Computed values

- Mg3MoP4 (Pmn21), +1% uniaxial strain along [100]: PBEsol (remark: without LO-TO splitting) highest Γ-point phonon frequency 423 1/cm
- V3S2 (#139), at 3 GPa: HSE06+D3(BJ) lowest optical-branch frequency at the BZ center (negative for an imaginary mode) 129.2 1/cm
- LaRuSi (#129): PBEsol formation energy per atom -0.80 eV atom⁻¹
- SrHfV2O8 (#12), uniaxial strain ∥ [001]: -1.5%: PET-OMat-S (machine-learned potential) atomic volume 16.0 Å³/atom
- Zn2Sn2AsSb3 (C2): vdW-DF3-opt2 formation energy per atom -0.05 eV atom⁻¹
- MnP-type nickel monosilicide (#62): GFN1-xTB (tight binding) (remark: doubtful: it relaxed to a cell whose proportions differ from the given one's by over 8%) atomic volume 13.9 Å³/atom [experimental value: volume 12.10 Å³/atom (diffraction)]
- MgCdZn3Se5 (#44): AM05 atomic volume 24.3 Å³/atom
- NaAlSe2 (#15), -1.6% biaxial strain parallel to (001): PET-OMat-S+D3(BJ) (machine-learned potential) (remark: doubtful: it relaxed to a cell whose proportions differ from the given one's by over 8%) lowest optical-branch frequency at the BZ center (negative for an imaginary mode) 82.49 1/cm
- Ta2WVC4 (#38): PBEsol formation energy per atom -0.20 eV atom⁻¹
- CaAgGaTe3 (Cm): PBEsol atomic volume 33.8 Å³/atom
- BaIrNiAs2 (I-4m2): SevenNet-0 (machine-learned potential) K0 63 GPa
- In2AlBSb4 (P-42m): PBEsol formation energy per atom 0.16 eV atom⁻¹